Computed values

## δ-NbN
PBEsol results
volume: 10.4 Å³/atom
measured: volume 10.52 Å³/atom (diffraction)

## Ge2InSbTe5 in P3m1
rev-vdW-DF2 results
volume: 31.2 Å³/atom

## Ga2AlP3 in P3m1, -0.5% isotropic strain within the (11-20) plane
PBE results
volume: 20.7 Å³/atom

## antifluorite Ag2Te
MACE-MPA-0 (machine-learned potential) results
volume: 25.3 Å³/atom
measured: Ag2Te (P21/c): volume 22.56 Å³/atom (297 K, diffraction)

## ZnGa6SiN8 in Pm
LDA results
volume: 11.2 Å³/atom

## ordered Cd0.25Hg0.75Se in P-43m
Stillinger-Weber (force field) results
volume: 28.0 Å³/atom

## ordered Hf0.5Ti0.5O2 in P-421m, ε_[100] = -0.5%, uniaxial
PBE results
volume: 11.7 Å³/atom

## Ti4Nb2C3N3 in Pm, -0.8% isotropic strain within the (001) plane
SevenNet-l3i5 (machine-learned potential) results
volume: 10.3 Å³/atom

## ilmenite-type ZnSiO3
PBE results
volume: 9.3 Å³/atom
measured: ZnSiO3 (C2/c): volume 11.05 Å³/atom (diffraction)

## PtS2 in P63/mmc
PBE+D3(BJ) results
volume: 17.6 Å³/atom
measured: PtS2 (P-3m1): volume 18.26 Å³/atom (diffraction)

## LiAlZr2O6 in Pmm2
PBE results
volume: 13.1 Å³/atom

## Ti2CN in R-3m, at 5 GPa
PET-OMat-S (machine-learned potential) results
volume: 9.7 Å³/atom

## KNbH3 in Pm-3m, -1% isotropic strain within the (111) plane
PBEsol results
volume: 11.9 Å³/atom

## PdAu in R-3m
r2SCAN results
volume: 16.2 Å³/atom

## Ge2SbAuTe5 in P3m1, -2% isotropic strain within the (0001) plane
PBE results
volume: 27.7 Å³/atom

## TiCoCu2 in Pmmm, ε_[100] = -0.75%, uniaxial
MACE-MPA-0 (machine-learned potential) results
volume: 12.7 Å³/atom

## BaSrTi2O6 in P4mm
PBE results
volume: 12.9 Å³/atom

## Li2TaNbO6 in R-3, ε_[1-100] = +2.4%, uniaxial
MACE-MPA-0 (machine-learned potential) results
volume: 11.2 Å³/atom

## Li2PbSn in P4/mmm
PBE+D3 results
volume: 20.7 Å³/atom

## GaAl3As4 in Cm
r2SCAN results
volume: 22.8 Å³/atom

## PbOS in P4/nmm
r²SCAN+rVV10 results
volume: 17.3 Å³/atom

## Hf2Zr2C3N in R-3m, +1.2% isotropic strain within the (0001) plane
PBE results
volume: 12.8 Å³/atom

## RuIr2NbO8 in Cmm2
SevenNet-l3i5 (machine-learned potential) results
volume: 11.2 Å³/atom

## L12 LuPt3 in Pm-3m
PBE results
volume: 17.1 Å³/atom
measured: volume 16.33 Å³/atom (diffraction)

## ordered InP0.5Sb0.5 in P3m1
WC results
volume: 30.3 Å³/atom

## Mo6CoPt in Pm-3
PBEsol results
volume: 14.7 Å³/atom

## ordered Sn0.5Si0.5O2 in Cc, ε_[010] = +2.4%, uniaxial
rigid-ion Morse (force field) results
remark: doubtful: it relaxed to a cell whose proportions differ from the given one's by over 8%
volume: 16.9 Å³/atom

## PdCo3Si8 in R-3m, at 7.5 GPa
PBE results
volume: 13.0 Å³/atom

## β-Cu2HgI4 in I-42m, ε_[110] = -1.2%, uniaxial
PBE results
volume: 34.8 Å³/atom
measured: unstrained Cu2HgI4 (I-42m): volume 32.45 Å³/atom (diffraction)

## ordered Sb2S1.5Te1.5 in C2/m, at 3 GPa
PET-OMat-S+D3(BJ) (machine-learned potential) results
volume: 26.4 Å³/atom

## Fe6PtPd in P4/mmm
PBEsol results
volume: 12.4 Å³/atom

## TaGeSi in I4mm, ε_[110] = -1%, uniaxial
PBE results
volume: 15.5 Å³/atom